Simulation summary

K2 Mn1 Te2 (space group Ibam)
functional: r²SCAN+rVV10
V/N: 35.5 Å^3/atom
expt.: volume 36.25 Å³/atom (diffraction)

ErCoGe (space group Pnma)
functional: r2SCAN
V/N: 17.2 Å^3/atom

C2 Hf1 N5 Sc1 (space group P-1)
functional: r²SCAN+rVV10
V/N: 13.1 Å^3/atom

C3 Sn1 Sr2 (space group P-1)
functional: r²SCAN+rVV10
V/N: 22.7 Å^3/atom

C3 Cr5 Mg2 (space group P2_1/m)
functional: r2SCAN
V/N: 11.8 Å^3/atom

Bi1 O5 Ru1 (space group P1)
functional: r²SCAN+rVV10
V/N: 12.4 Å^3/atom

As1 Co1 Cu1 O5 (space group C2/m)
functional: r²SCAN+U+rVV10
V/N: 12.1 Å^3/atom

Al4 Cr4 Nb1 V3 (space group P-3m1)
functional: r2SCAN
V/N: 14.6 Å^3/atom